## SrCa2Cd3O6 (C2/m)
PBEsol results
ε(0): 19.8

## Y3MoO6 (R-3)
r2SCAN results
remark: doubtful: it includes the strain energy of another functional's geometry
E_f: -3.39 eV atom⁻¹

## half-Heusler MgPtSb
HSE12 results
calculated band gap Eg: 0.00 eV

## PbGe (Cm), at 3 GPa
LDA results
density of states within about 0.2 eV of the Fermi energy: 0.195 states/eV per atom

## yttrium hafnate (C2/m)
PBEsol results
lowest zone-center optical phonon frequency (negative if imaginary): 62.06 1/cm

## GeSn2S6 (R-3)
HSE06+D3(BJ) results
stiffness matrix element C13: 14.02 GPa
stiffness matrix element C33: 40.00 GPa
stiffness matrix element C44: 13.25 GPa
ν (Hill average): 0.234

## AgZn2Ga (R3m)
PET-MAD-S 1.6 (machine-learned potential) results
remark: without LO-TO splitting
ω_max(Γ): 209 1/cm

## ordered Cs0.5K0.5LiTe (P-3m1)
TM results
atomic volume: 32.3 A^3/atom

## WPt3 (P63/mmc)
r2SCAN results
E_f: -0.22 eV atom⁻¹

## MgHgZn2S4 (P-4m2)
PBEsol results
B0: 68 GPa

## BaW2Se6 (C2/m)
PBEsol results
remark: without LO-TO splitting
ω_max(Γ): 280 1/cm

## LaYTa2O8 (P2)
PBEsol results
E_f: -3.31 eV atom⁻¹

## tin dioxide (I-4)
PBEsol results
atomic volume: 23.0 A^3/atom
lab value: SnO2 (P42/mnm): volume 11.92 Å³/atom (diffraction)

## Zr6CoSe2 (P-62m)
r2SCAN results
E_f: -0.78 eV atom⁻¹

## 2H-vanadium ditelluride
r²SCAN+rVV10 results
lowest zone-center optical phonon frequency (negative if imaginary): 22.98 1/cm

## SrMg2InZn (I4mm)
PBEsol results
remark: without LO-TO splitting
ω_max(Γ): 234 1/cm

## Ga2At3 (I41/amd), -0.75% biaxial strain in the (110) plane
PET-MAD-S 1.6 (machine-learned potential) results
atomic volume: 37.5 A^3/atom

## Hf2NbCN2 (I4/mmm)
r2SCAN results
atomic volume: 11.6 A^3/atom

## FrRuCl6 (R-3)
HSE06 results
remark: not the ground state
atomic volume: 32.2 A^3/atom

## Ba3SrTa2O9 (P-3m1), -1% biaxial strain in the (0001) plane
PET-OMat-S (machine-learned potential) results
strain-induced change in total energy: 1.726 meV per atom
mean in-plane stress σ∥ (positive = tensile): -1.746 GPa

## Sc2RuNi (Fm-3m)
PET-OMat-S (machine-learned potential) results
polycrystalline longitudinal sound velocity: 5.473 km s⁻¹
transverse acoustic velocity vT in polycrystalline form: 2.836 km s⁻¹
θD from elastic constants: 373.4 K

## Ti2MoPt (Fm-3m)
LAK results
atomic volume: 15.9 A^3/atom

## RuGe2 (C2/m), +1% uniaxial strain along [100], other dimensions held
LDA results
density of states within about 0.2 eV of the Fermi energy: 0.235 states/eV per atom
strain-induced change in total energy: 1.548 meV per atom
stress along the uniaxial loading direction (positive for tension): 3.411 GPa

## wurtzite zinc sulfide (P63mc), -4.5% uniaxial strain along [1-100]
LDA results
calculated Eg^dir: 1.826 eV
lab value: unstrained ZnS (2H, P63mc): band gap 3.91 eV (2 K, gap at Gamma)